DFT results

| compound | symmetry | case | method | remark | net spin moment [Bohr magnetons per atom] | experimental value |
|---|---|---|---|---|---|---|
| Zr₂VSi₂Ge | Cmmm, no. 65 | - | r²SCAN+rVV10 | - | 0.18 | - |
| KFeF₆ | R3̄m, no. 166 | - | PBEsol | - | 0.38 | - |
| L12 CoPt₃ | - | -1.5% biaxial strain parallel to (001) | HSE06 | - | 0.84 | unstrained Co0.25Pt0.75 (Pm-3m): saturation moment per atom = 0.7 μB |
| CrAlH₆ | R3̄, no. 148 | - | mBJ | - | 0.38 | - |
| Cr₃Fe₃Ir₂N₂ | Fmmm, no. 69 | - | rev-vdW-DF2 | doubtful | 0.27 | - |
| LaCo₅Al₂ | I4/mmm, no. 139 | - | LDA | - | 0.26 | - |
| TiAlO₃ | R3̄, no. 148 | +1% biaxial strain parallel to (0001) | r2SCAN | - | 0.20 | - |
| TiPt₂Se₄Te₂ | P3̄m1, no. 164 | uniaxially strained by -1% along [112̄0] | HSE06+D3(BJ) | - | 0.03 | - |